Computed values

DFT-PBEsol predicts that the (001) surface of stishovite (SiO2) (thickness t = 8.1 Å) has a CBM depth below vacuum of 4.27 eV. Experimentally, SiO2 (amorphous) has an electron affinity of 0.9 eV (298 K).
HSE06@PBE gives a sheet of alpha-GeSe (Pnma) (1 layer) a CBM depth below vacuum of 3.14 eV. In experiments on GeSe (Pnma), the electron affinity is 4.27 eV (ionisation energy less the band gap).
rev-vdW-DF2 gives a 2D slab of 2H-WTe2 (layer count 4) a CBM depth below vacuum of 3.96 eV.
r²SCAN+rVV10 predicts that the rhombohedral ordered Mg0.5Zn0.5Se(10-10) surface (R-3m, #166) (thickness t = 5.5 Å) has a CBM depth below vacuum of 3.96 eV.
TPSS gives a neutral oxygen vacancy defect (VO) in a sheet of H2CdO2 (35-atom supercell) (remark: doubtful) a CBM depth below vacuum of 1.53 eV.
DFT-HSE06 gives substitutional sulfur on the bromine site (SBr) in a sheet of AuBr (1-in-18 replacement) a CBM depth below vacuum of 5.49 eV.
r²SCAN+D3(BJ) predicts that the (11-20) surface of wurtzite AlAs (P63mc) (4.0 Å film) has a CBM depth below vacuum of 3.64 eV. When AlAs (F-43m) is measured, the electron affinity is 3.5 eV (approximate value).
DFT (LDA) predicts that the orthorhombic ordered In0.5Al0.5N(100) surface (Pna2_1, #33) (thickness t = 8.6 Å) has a CBM depth below vacuum of 4.46 eV.
SCAN predicts that a 2D slab of SnBiSbTe4 (remark: doubtful) has a CBM depth below vacuum of 4.32 eV.
PBE+D3 predicts that a sheet of BiTeCl (P63mc) (3 layers) (remark: doubtful) has a CBM depth below vacuum of 4.11 eV.
DFT-PBEsol gives a 2D slab of ZrSSe a CBM depth below vacuum of 5.26 eV.
HSE06@PBE predicts that the zinc-blende ZnTe(110) surface (thickness t = 4.4 Å) has a CBM depth below vacuum of 2.78 eV. Experiment gives ZnTe (F-43m) an electron affinity of 3.53 eV.
PBE0@PBE predicts that a 2D slab of monoclinic ordered HfS0.5Se1.5 (Pm, #6) (number of layers: 1) has a CBM depth below vacuum of 4.34 eV.
DFT-HSE06 predicts that a neutral sulfur vacancy defect (VS) in a sheet of ordered GaSe0.5S0.5 (32-atom supercell) (remark: doubtful) has a CBM depth below vacuum of 4.38 eV.
DFT-PBEsol gives the tetragonal RbLiS(100) surface (P4/nmm, #129) (thickness t = 10.9 Å) a CBM depth below vacuum of 1.65 eV.
DFT-PBE gives a neutral S vacancy in a sheet of MoSTe (under +1% of biaxial strain in its plane, 36-atom cell) (remark: doubtful) a CBM depth below vacuum of 3.70 eV.
DFT-r2SCAN gives the rutile TiO2(100) surface (P4_2/mnm, #136) (thickness t = 4.6 Å) a CBM depth below vacuum of 4.73 eV. As measured, TiO2 (rutile, P42/mnm) has an electron affinity of 3.9 eV (approximate).
DFT (LDA) predicts that a 2D slab of trigonal SnSSe (P3m1, #156) (layer count 4) (remark: doubtful) has a CBM depth below vacuum of 5.90 eV.
DFT-PBE gives a sheet of BN a CBM depth below vacuum of 1.21 eV.
DFT-HSE06 predicts that the tetragonal SrCaTi2O6(100) surface (I-42m, #121) (thickness t = 10.9 Å) has a CBM depth below vacuum of 3.10 eV.
HSE06@PBE predicts that the cubic WSBr(001) surface (F-43m, #216) (thickness t = 15.1 Å) has a CBM depth below vacuum of 3.45 eV.
TPSS predicts that the chalcopyrite MgSiN2(110) surface (I-42d, #122) (thickness t = 8.2 Å) has a CBM depth below vacuum of 2.70 eV.
PW91 predicts that the (010) surface of chalcostibite CuSbS2 (Pnma) (9.6 Å film) has a CBM depth below vacuum of 4.34 eV. When CuSbS2 (Pnma) is measured, the electron affinity is 3.43 eV (XPS).
DFT-PBEsol predicts that the hexagonal Sc2CO(11-20) surface (P-6m2, #187) (thickness t = 7.5 Å) has a CBM depth below vacuum of 2.67 eV.
DFT-HSE06 gives substitutional bismuth on the tellurium site (BiTe) in a sheet of GaTe (1-in-18 replacement) a CBM depth below vacuum of 5.05 eV.
DFT-PBE gives the (10-11) surface of akimotoite (MgSiO3) (R-3, #148) (thickness t = 7.9 Å) a CBM depth below vacuum of 2.39 eV.
DFT-PBE gives the trigonal InGaPSb(11-20) surface (P3m1, #156) (thickness t = 8.4 Å) a CBM depth below vacuum of 3.69 eV.
PBE+D3(BJ) predicts that a 2D slab of rhombohedral CdCl2 (R-3m, #166) (number of layers: 1) has a CBM depth below vacuum of 4.03 eV.
DFT-r2SCAN gives the (100) surface of LaSiGeTaO8 (I-4m2) (3.5 Å film) a CBM depth below vacuum of 4.59 eV.
DFT-PBE predicts that the monoclinic Cd3ZnSe2Te2(010) surface (Cm, #8) (thickness t = 11.1 Å) has a CBM depth below vacuum of 4.16 eV.
DFT (LDA) predicts that a neutral W vacancy in a sheet of WS2 (36-atom cell) has a CBM depth below vacuum of 5.65 eV.
optB88-vdW gives the (010) surface of Lu2In3N5 (Immm) (9.5 Å film) a CBM depth below vacuum of 3.95 eV.